First-principles data

- orthorhombic Y<sub>2</sub>InBiO<sub>7</sub> [No. 40]: r²SCAN (remark: without LO-TO splitting) top optical phonon 721 cm-1
- hexagonal SnSe<sub>2</sub> [No. 194]: HISS+SOC calculated band gap 0.00 eV; vs measured: SnSe2 (CdI2 type (C6), P-3m1): band gap 1.0 eV (indirect)
- triclinic H<sub>3</sub>S<sub>2</sub> [No. 1]: rVV10 calculated band gap 3.21 eV
- orthorhombic Eu<sub>4</sub>SSe<sub>2</sub>Te [No. 65]: GGA-PBEsol (remark: without LO-TO splitting) top optical phonon 216 cm-1
- Li4SrSb2 [R-3m]: PET-MAD-S 1.6 (machine-learned potential) elastic constant C44 19.05 GPa, Poisson's ratio (Hill average) 0.169, longitudinal speed of sound in a polycrystal 4.199 km/s, transverse speed of sound in a polycrystal 2.651 km/s, elastic Debye temperature 304.4 K
- trigonal CaBi<sub>2</sub>O<sub>6</sub> [No. 162]: HSE06 volume 14.8 Å³/atom
- CaPtGeSi2 [I4mm]: optB88-vdW density of states within about 0.2 eV of the Fermi level 0.293 states/eV per atom
- La6IrO12 [R-3], +2.4% uniaxial strain along [0001]: r2SCAN+D3(BJ)-ATM net moment 0.16 μB/atom
- tetragonal Co<sub>2</sub>B [No. 140], ε<sub>biax</sub> = +1.6% in the (001) plane: MACE-MPA-0 (machine-learned potential) volume 8.8 Å³/atom; vs measured: unstrained Co2B (I4/mcm): volume 8.85 Å³/atom (diffraction)
- galena (PbS) [Fm-3m]: LDA longitudinal speed of sound in a polycrystal 3.756 km/s, transverse speed of sound in a polycrystal 2.105 km/s, elastic Debye temperature 238.9 K; vs measured: longitudinal speed of sound 3460 m/s (NaCl type), transverse speed of sound 2.05 km/s (from the shear modulus and density), Debye temperature 225 K (NaCl type, calorimetric)
- tetragonal RbHI<sub>2</sub> [No. 140]: GGA-PBEsol calculated band gap 3.79 eV
- monoclinic HgCN<sub>2</sub> [No. 14], +1.2% axial strain in the [001] direction: r2SCAN+rVV10 energy relative to the unstrained cell 0.149 meV/atom, uniaxial stress, positive in tension 0.273 GPa